At the r2SCAN, from the optical spectrum level, tetragonal Ag2Cl4Cs5 (P4/mmm) shows an ωp,intra of 2.64 eV. According to DFT-r2SCAN, LaPdP (P63/mmc) has an average volume per atom of 21 Å^3/atom. At the DFT-HSE06 level, Zn5O4Cl2 (P-4m2) shows a computed E_gap of 2.6 eV. In experiments on OTi3 (P-31c), the volume is 13.72 Å³/atom (diffraction). At the DFT-r2SCAN level, rhombohedral OTi3 (R-3) shows an average volume per atom of 14 Å^3/atom. According to DFT-r2SCAN, monoclinic B3KNa2O6 (P2_1/c) has an enthalpy of formation of -2.4 eV per atom. According to DFT-HSE06, rhombohedral Ca2NaSb (R-3m) has an enthalpy of formation of -0.5 eV per atom. At the anisotropic Eliashberg theory in PBEsol level, orthorhombic LiLu2S3 (Immm) shows a Tc (aniso. Eliashberg) of 0.0 K. At the DFT-r2SCAN level, CsCl-type HgLi shows a net magnetization of 0.0 μB per atom. According to r2SCAN+D4, HAsO2 (Pna21) has an enthalpy of formation of -1.2 eV per atom. According to DFT-HSE06, monoclinic O4Y2 (C2/m) has a computed E_gap of 4.9 eV. According to r2SCAN+rVV10, trigonal Ba3Hg2O5 (P-3m1) (remark: without LO-TO splitting) has a highest Γ-point phonon frequency of 717 cm⁻¹. At the r2SCAN, of the electrons alone level, tetragonal KTe2Tl (I4/mcm) shows a birefringence δ of 0.767 and a refractive index of 3.191. According to DFT-r2SCAN, Tl8B2Se6BrCl (Amm2) has a net magnetization of 0.0 μB per atom. At the DFT-PBEsol level, rhombohedral Ca3NNa (R3m) shows a resistivity ρ at 300 K of 11 μΩ-cm. According to DFT-r2SCAN, tetragonal HLuNiP (P4/nmm) has an enthalpy of formation of -1.0 eV per atom. According to DFT-r2SCAN, rhombohedral HMoP2 (R-3m) has an ε∞ of 15.21.